First-principles data

C3H5NS2 in P-1, at 3 GPa; r2SCAN+D3(BJ); hole conductivity effective mass (directional harmonic mean) 1.004 m_e
anticotunnite Li2O; PBEsol (remark: doubtful); hole conductivity effective mass (directional harmonic mean) 1.500 m_e
MnS in P42/mnm; PBEsol; hole conductivity effective mass (directional harmonic mean) 2.926 m_e; highest spin moment of any atom 3.629 μB [experimental value: MnS (α, Fm-3m): ordered moment = 5 μB (for Mn, low temperature, neutron diffraction)]
C18H14O2Se2 in P-1, +3% biaxial strain in the (001) plane, other dimensions held; rVV10 (remark: doubtful); hole conductivity effective mass (directional harmonic mean) 1.394 m_e
HCl in Pnma, at 1.5 GPa; rev-vdW-DF2; hole conductivity effective mass (directional harmonic mean) 1.239 m_e
LiCsTeBr4Cl2 in C2; r2SCAN (remark: doubtful); hole conductivity effective mass (directional harmonic mean) 5.068 m_e
chalcopyrite GaAgTe2, +1% uniaxial strain along [110], other dimensions held; PBEsol (remark: doubtful: the gap is so narrow that the bands may be inverted); hole conductivity effective mass (directional harmonic mean) 0.072 m_e
ZnCdTe2 in Pna21, -1.2% uniaxial strain along [001]; r2SCAN; hole conductivity effective mass (directional harmonic mean) 0.241 m_e; strain energy 1.125 meV atom⁻¹; longitudinal stress in uniaxial tension (+) or compression (−) -0.855 GPa
C22H10Cl4N2 in P-1, at 3 GPa; BEEF-vdW (remark: doubtful); hole conductivity effective mass (directional harmonic mean) 2.483 m_e
Cd3MgSeTe3 in P3m1; LDA; hole conductivity effective mass (directional harmonic mean) 0.197 m_e
RbTlCu2H4 in F-43m, on the lattice of RbKCu2H4; HSE06 (remark: doubtful); hole conductivity effective mass (directional harmonic mean) 0.606 m_e
InSeI in P3m1; HSE06+D3 (remark: doubtful); hole conductivity effective mass (directional harmonic mean) 1.119 m_e
WMgCd2O6 in P21/c; r2SCAN; hole conductivity effective mass (directional harmonic mean) 3.654 m_e; median photon energy of the optical transitions 6.027 eV
wurtzite CdTe in P63mc; PBEsol; hole conductivity effective mass (directional harmonic mean) 0.167 m_e [experimental value: CdTe (F-43m): hole mass = 0.72 mₑ (of the heavy hole)]
LaScAl2O6 in P4/mmm; AM05; hole conductivity effective mass (directional harmonic mean) 0.763 m_e
Mo2InCsO8 in P-3m1, -1.2% uniaxial strain along [11-20]; PBEsol (remark: doubtful); hole conductivity effective mass (directional harmonic mean) 3.273 m_e
Sc4InN5 in I4/m, -1.5% biaxial strain in the (001) plane; PBEsol; hole conductivity effective mass (directional harmonic mean) 0.445 m_e; strain energy 7.337 meV atom⁻¹; mean in-plane stress (negative in compression) -6.915 GPa
C4H10N2O2 in Pnma; r2SCAN+D3(BJ); hole conductivity effective mass (directional harmonic mean) 3.164 m_e
BiBa2KO5 in Immm, -1.5% biaxial strain in the (010) plane; LDA (remark: doubtful); hole conductivity effective mass (directional harmonic mean) 1.715 m_e
HgLi2SiSSe3 in Cm; r2SCAN-L (remark: doubtful); hole conductivity effective mass (directional harmonic mean) 1.150 m_e
KPF6 in R-3, +3.6% shear strain between [0001] and [11-20]; r2SCAN (remark: doubtful: the cell may not be fully relaxed); hole conductivity effective mass (directional harmonic mean) 6.081 m_e
Sn6Pb2Se7S in Cm, +1% biaxial strain in the (010) plane; rev-vdW-DF2; hole conductivity effective mass (directional harmonic mean) 0.197 m_e; strain energy 0.814 meV atom⁻¹; mean in-plane stress (negative in compression) 0.491 GPa
C4H10 in P21/c, at 3 GPa; SCC-DFTB+LJ (tight binding) (remark: doubtful); hole conductivity effective mass (directional harmonic mean) 4.861 m_e
C16H4Cl4N4 in P-1, +1% biaxial strain in the (010) plane; r2SCAN+D3(BJ) (remark: doubtful); hole conductivity effective mass (directional harmonic mean) 1.186 m_e